crystal; space group; method; result; lab value
As4MgNaPSi; No. 82; r2SCAN; net moment 0.0 μB per atom; -
Cl6HgPt; No. 148; r2SCAN+rVV10, quasi-harmonic to first order; "mean linear thermal expansion at 300 K by r2SCAN 16.7 10⁻⁶/K; mean linear thermal expansion from 300 to 1000 K by r2SCAN 17.4 10⁻⁶/K; mean Grüneisen parameter at 300 K by r2SCAN 1.14"; -
Sc2HfCo2; I4/mmm; PBE; "largest atomic moment 0.85 μB; magnetisation 0.00 T; size of the spin polarisation at Fermi level 0.0 %; lead of parallel spins over the best other order -8 meV per magnetic atom"; -
Cl6LiMoV; No. 149; r2SCAN+U+rVV10; calculated least direct gap 2.51 eV; -
CuCr2F8; P21/c; r2SCAN+U; energy of formation -2.7 eV per atom; -
Al3LaNi; No. 107; r2SCAN; "density 4.80 g/cm³; energy above competing phases 47 meV/atom; cohesive energy 4.44 eV/atom; states at Fermi level 0.52 per eV per atom"; -
CoMnS2; R3m; r2SCAN+rVV10; calculated band gap 1.0 eV; -
Mn2NiO6Zn; No. 146; PBE; volume 10 Å³ per atom; -
CuO5Rb3Sn; No. 11; HSE06; calculated band gap 2.8 eV; -
FeP2Zr2; No. 194; r2SCAN; "density 6.15 g/cm³; energy above competing phases 104 meV/atom; cohesive energy 5.71 eV/atom; states at Fermi level 0.33 per eV per atom"; -
BrIn; No. 221; HSE06; calculated least direct gap 1.40 eV; BrIn (Cmcm): smallest direct gap = 2.33 eV (2 K, polarised reflection)
vaterite-type BO3Y; No. 15; r2SCAN; net moment 0.0 μB per atom; -
KMoO6V; No. 1; r2SCAN+rVV10; "density 3.62 g/cm³; energy above competing phases 43 meV/atom; cohesive energy 5.55 eV/atom"; -
Na2Pb3Rh6Tl2; No. 156; r2SCAN; "density 11.17 g/cm³; energy above competing phases 18 meV/atom; cohesive energy 3.75 eV/atom; states at Fermi level 0.52 per eV per atom"; -
double perovskite BiCl6Cs2Cu; -; r2SCAN+rVV10; "shear modulus 12 GPa; Young's modulus 34 GPa"; -
O4Pd2Y; No. 88; r2SCAN; net moment 0.0 μB per atom; -
Cl4FeK; No. 1; r2SCAN+U+rVV10; "largest atomic moment 3.90 μB; magnetisation 0.00 T; lead of parallel spins over the best other order -3.8 meV per magnetic atom"; -
Ca2F6Sr; No. 164; HSE06; calculated least direct gap 9.45 eV; -
NaCl-type NSr; -; r2SCAN; net moment 0.5 μB per atom; -
antiperovskite CInTi3; No. 221; r2SCAN; "shear modulus 98 GPa; Young's modulus 244 GPa"; -
BeMnSiO4; Pc; r2SCAN+U; "largest atomic moment 4.14 μB; magnetisation 0.00 T; lead of parallel spins over the best other order -7 meV per magnetic atom"; -
Cu2SiP2; I-42d; r2SCAN; "density 4.61 g/cm³; energy above competing phases 10 meV/atom; cohesive energy 3.99 eV/atom; states at Fermi level 0.029 per eV per atom"; -
NiGaV3Se8; R3m; r2SCAN; energy of formation -0.8 eV per atom; -
Mg4MnTe4S; I-4; r2SCAN+rVV10; calculated band gap 2.6 eV; -